Crystal & Symmetry & Functional & Result & measured \\
\hline
orthorhombic SnS & Pnma & HSE06+D3 & average volume per atom 23 Å³/atom & volume = 24.54 Å³/atom (diffraction) \\
triclinic Zr4Mo7O28(SO4) & P1 & r²SCANh & calculated band gap Eg 4.1 eV & - \\